DFT results

Q: What does optB86b-vdW give for the (0001) Mo$_3$Ta$_2$ surface [R$\bar{3}$m] (18.5 Å thin film) (remark: doubtful: it includes the strain energy of another functional's geometry)?
A: The surface formation energy is 3.76 J/m².

Q: What does PBEsol give for a neutral Cu-on-Mg antisite (4-fold site) in Mg2Co3CuO8 [R3m] (28-atom cell)?
A: The theoretical largest E$_g$ near the Fermi energy is 0.202 eV and the theoretical energy gap between occupied and unoccupied states is 0.000 eV.

Task: estimate the PBEsol result for RhPdSe$_3$ [R$\bar{3}$].
Answer: average DOS within approximately ±0.4 eV of the Fermi level 0.550 states/eV per atom

Q: What does rVV10 give for Na replacing Hf (13-fold site) in Hf$_3$Te$_2$ [I4/mmm] (substitution level 1/15)?
A: The substitution energy is 1.24 eV.

Q: What does r²SCAN+D3(BJ)-ATM give for As replacing Ge (site 2 of 4) in Sn$_3$Ge$_4$ [R$\bar{3}$m] (substitution level 1/24)?
A: The substitution energy is 0.28 eV.

Q: What does LDA give for Pt substituting for Pd in ZrPd2O6 [P-31m] (1 in 6) (remark: doubtful: it includes the strain energy of another functional's geometry)?
A: The substitution energy is -0.36 eV.

Q: What does HSE06 give for AlGa$_2$In$_3$Sb$_6$ [Pm]?
A: The theoretical largest E$_g$ near the Fermi energy is 0.615 eV and the theoretical energy gap between occupied and unoccupied states is 0.615 eV.

Task: estimate the SOGGA result for Cd replacing Al (next to 8 Al and 4 Ta) in Al$_5$NiTaTi [P4/mmm] (substitution level 1/20).
Answer: average DOS within approximately ±0.4 eV of the Fermi level 0.812 states/eV per atom, spin polarization ratio near the Fermi energy 1.18 % and maximum atom-resolved spin moment 0.344 μB

Task: estimate the MACE-MPA-0 (machine-learned potential) result for Sr5CaZn4Ga2 [P3m1].
Answer: volume per atom 29.4 Å³ per atom

Q: What does r2SCAN give for Ru$_4$TiGe$_3$ [I4/mmm]?
A: The average DOS within approximately ±0.4 eV of the Fermi level is 0.159 states/eV per atom.

Q: What does PBEsol+DMFT give for the (110) Mn$_3$Nb$_2$Ta surface [P4/mmm] (4.3 Å thin film)?
A: The largest local d moment surviving at long times in the paramagnet is 1.597 μB, the largest instantaneous d-shell magnetic moment is 2.542 μB and the quasiparticle mass enhancement 1/Z is 2.184.

Task: estimate the HISS result for Zr replacing Ca (8-fold site) in Zn$_3$RhCa$_3$ [P$\bar{1}$] (substitution level 1/12).
Answer: average DOS within approximately ±0.4 eV of the Fermi level 0.462 states/eV per atom

Q: What does PBEsol give for Ga$_5$YLa$_4$ [P4/mmm]?
A: The volume per atom is 24.8 Å³ per atom.

In the lab, undoped Al3YB4O12 (R32) shows an optical gap of 7.29 eV (vacuum-ultraviolet transmission cutoff).
Task: estimate the HSE06 result for In replacing B (site 1 of 2) in YAB (Al$_3$YB$_4$O$_{12}$) (substitution level 1/8).
Answer: theoretical largest E$_g$ near the Fermi energy 6.287 eV and theoretical energy gap between occupied and unoccupied states 6.287 eV

Q: What does PBEsol give for a neutral vacancy on the Au sublattice in AuNb$_2$Ta$_3$ [P4/mmm] (24-atom supercell, elemental reference states)?
A: The E$_f$ is 2.39 eV.

Q: What does PBEsol give for the (10-10) surface of Y6PdBi2 [P-62m] (7.2 Å film)?
A: The vacuum work function is 3.18 eV.